DFT results

Calculations on Mo2Se3Te [P3m1] (-0.8% biaxial strain in the (0001) plane) with PBE+D3(BJ) yield a volume per atom of 21 A^3/atom.
Calculations on RuCoAl2 [#123] (+2% uniaxial strain parallel to [110]) with PET-OMat-S (machine-learned potential) yield a volume per atom of 13 A^3/atom.
With revPBE, we obtain for Al [Im-3m] a volume per atom of 17 A^3/atom. Experimentally, Al (Fm-3m) has a volume of 16.41 Å³/atom (diffraction).
Calculations on PtPdAu2 [P2/m] (+1.5% uniaxial strain along [100]) with GGA-PBEsol yield a volume per atom of 16 A^3/atom.
With PET-OMat-S (machine-learned potential), we obtain for Cu2SSe [#156] (P = 20 GPa) a volume per atom of 16 A^3/atom.
With DFT-LDA, we obtain for MgZn2S3 [#156] a volume per atom of 20 A^3/atom.
Calculations on WMo5 [#10] (-1% uniaxial strain parallel to [100]) with GGA-PBEsol yield a volume per atom of 15 A^3/atom.
With r²SCAN, we obtain for TiSn3S4Se4 [#12] (+1.2% uniaxial strain parallel to [001]) a volume per atom of 25 A^3/atom.
With PET-MAD-S 1.6 (machine-learned potential), we obtain for orthorhombic Ni4B3 ((001) biaxial strain, ε = -2%) a volume per atom of 8 A^3/atom. Experimentally, unstrained Ni4B3 (Pnma) has a volume of 8.36 Å³/atom (diffraction).
Calculations on Pb2NI [R-3m] with DFT-LDA yield a volume per atom of 24 A^3/atom.
With rigid-ion Morse (force field), we obtain for cuprite dicopper oxide (P = 4 GPa) a volume per atom of 13 A^3/atom. In the lab, Cu2O (Pn-3m) at ambient pressure shows a volume of 12.97 Å³/atom (diffraction).
With r²SCAN, we obtain for cubic SrHfO3 [Pm-3m] a volume per atom of 14 A^3/atom.
Calculations on TiTa2NbO8 [#71] (+3% uniaxial strain parallel to [100]) with r²SCAN yield a volume per atom of 12 A^3/atom.
Calculations on Ba3Cu2As4 [C2/m] with PET-OMat-S (machine-learned potential) yield a volume per atom of 28 A^3/atom.
With GGA-PBEsol, we obtain for zincblende mercuric sulfide a volume per atom of 25 A^3/atom. As measured, it has a volume of 25.05 Å³/atom (diffraction).
Calculations on wolframite nickel(II) tungstate (antiferromagnetic order between adjacent (100) planes) with vdW-DF yield a volume per atom of 11 A^3/atom. In experiments on NiWO4 (P2/c), the volume is 10.65 Å³/atom (diffraction).
Calculations on bismuth manganese trioxide [#146] with MACE-MPA-0 (machine-learned potential) (remark: not the ground state; doubtful) yield a volume per atom of 13 A^3/atom.
Calculations on InGaSb2 [Ima2] with PET-MAD-S 1.6 (machine-learned potential) yield a volume per atom of 32 A^3/atom.
With MACE-MPA-0 (machine-learned potential), we obtain for SrZn2Ge2 [I4/mmm] (at 0.5 GPa) a volume per atom of 21 A^3/atom.
With GGA-PBEsol, we obtain for Sc3Co2Ge3 [#63] ((001) biaxial strain, ε = -1%) a volume per atom of 16 A^3/atom. Measurements on unstrained Sc3Co2Ge3 (Cmcm) find a volume of 16.76 Å³/atom (diffraction).
Calculations on Zn2SSe [R3m] with Stillinger-Weber (force field) yield a volume per atom of 21 A^3/atom.
Calculations on BiSbSe3 [Pnma] with PET-OMat-S+D3(BJ) (machine-learned potential) yield a volume per atom of 27 A^3/atom.
Calculations on MoVS2Se2 [#156] with PBE+D3(BJ) yield a volume per atom of 18 A^3/atom.
Calculations on HfZrNbN3 [#156] ((0001) biaxial strain, ε = +0.8%) with PET-OMat-S (machine-learned potential) yield a volume per atom of 12 A^3/atom.
Calculations on Sc6HgAlC2 [P4/mmm] (-1.5% biaxial strain in the (001) plane) with GGA-PBEsol yield a volume per atom of 17 A^3/atom.
With GGA-PBE, we obtain for Ti7CN6 [R-3m] a volume per atom of 10 A^3/atom.
With vdW-DF-cx, we obtain for SiGeO4 [#65] a volume per atom of 9 A^3/atom.
With PET-OMAD-S (machine-learned potential), we obtain for HfTiN2 [#160] a volume per atom of 13 A^3/atom.
With GGA-PBE, we obtain for MgAu2SiS4 [#31] a volume per atom of 23 A^3/atom.
With MACE-MPA-0 (machine-learned potential), we obtain for strontium tin oxide [#127] a volume per atom of 14 A^3/atom. Experimentally, SrSnO3 (Pnma) has a volume of 13.07 Å³/atom (diffraction).
With PW91, we obtain for rutile cobalt difluoride a volume per atom of 12 A^3/atom. In the lab, CoF2 (P42/mnm) shows a volume of 11.68 Å³/atom (diffraction).
Calculations on AlB2N2P [Cm] (+1% biaxial strain in the (001) plane) with PET-OMat-S+D3(BJ) (machine-learned potential) yield a volume per atom of 11 A^3/atom.